First-principles data

formula & symmetry & system & functional & average volume per atom [Å3/atom] & observed \\
\hline
V$_{0.233}$Mn$_{0.767}$B & Cmcm, No. 63 & chemically disordered alloy & r2SCAN meta-GGA & 8.6 & - \\
Cr$_5$Se$_8$ & C2/m, No. 12 & - & r2SCAN meta-GGA & 20.5 & - \\
Mo$_{0.65}$Mn$_{0.35}$Te$_2$ & P6$_3$/mmc, No. 194 & chemically disordered alloy & r²SCAN+rVV10 & 26.1 & - \\
FeAl$_{0.233}$Si$_{0.767}$ & Pm$\bar{3}$m, No. 221 & chemically disordered alloy & r2SCAN meta-GGA & 10.4 & - \\
PuSbI$_6$ & C2, No. 5 & - & r²SCAN+rVV10 & 43.1 & - \\
Nb$_{0.75}$Ta$_{2.25}$B$_4$ & Immm, No. 71 & chemically disordered alloy & r2SCAN meta-GGA & 10.3 & - \\
Co$_{21}$Ga$_{0.5}$Ti$_{1.5}$B$_6$ & Fm$\bar{3}$m, No. 225 & chemically disordered alloy & r2SCAN meta-GGA & 9.7 & - \\
Ti4MoC4 & I4/m & - & r2SCAN meta-GGA & 11.2 & - \\
CuAl0.875Ga0.125Te2 & I-42d & random alloy & r²SCAN+rVV10 & 27.0 & - \\
BaSiF$_6$ & R$\bar{3}$m, No. 166 & - & r2SCAN meta-GGA & 13.1 & volume 13.08 Å³/atom (diffraction) \\
GaSeS (S content 89.6%) & P6$_3$/mmc, No. 194 & chemically disordered alloy & r²SCAN+rVV10 & 21.9 & - \\
RhNiBa$_2$Si$_2$ & P$\bar{4}$m2, No. 115 & - & r²SCAN+rVV10 & 26.9 & - \\